Simulation summary

When Ge5Si9 in R3m, rhombohedral is calculated with GFN1-xTB (tight binding), the CBM effective mass is 0.33 m_e.
We ran GW (G0W0 from PBE) on AlB2N2As in Cm, monoclinic (on the lattice of AlB2N2P) and found that its calculated electronic band gap is 2.15 eV.
When Cu2NF in P-4m2 (-2.4% biaxial strain in the (001) plane) is calculated with DFT (PBEsol), the electronic DOS in a window of about ±0.2 eV centered on the Fermi energy is 0.318 states/eV per atom and the average Fermi velocity is 3.532 10⁵ m/s.
When AsAl3N4 in P-43m is calculated with DFT-LDA, the electronic DOS in a window of about ±0.2 eV centered on the Fermi energy is 0.245 states/eV per atom.
As measured, Ti (P63/mmc) has a volume of 17.66 Å³/atom (diffraction). When titanium (Ti) in P6/mmm, hexagonal is calculated with MACE-MPA-0 (machine-learned potential), the volume per atom is 17.0 Å³/atom.
When Al4CuAu in Cccm, orthorhombic is calculated with DFT (PBE), the calculated electronic band gap is 0.00 eV.
Experiment gives Ir (Fm-3m) a density of 22.4 g/cm³ (fcc, 293 K) and a = 3.839 Å (293 K). When fcc iridium in Fm-3m, cubic is calculated with DFT (PBE), the D_calc is 22.11 g cm⁻³, the average nearest-neighbor distance is 2.733 Å, the unit cell dimension a is 3.865 Å and the avg. NN distance at the Ir site (12 neighbors) is 2.733 Å.
Experimentally, unstrained TaMn2 (P63/mmc) has a volume of 13.26 Å³/atom (diffraction). We ran DFT (PBEsol) on TaMn2 in P63/mmc (-3% biaxial strain in the (10-10) plane) and found that its volume per atom is 12.3 Å³/atom.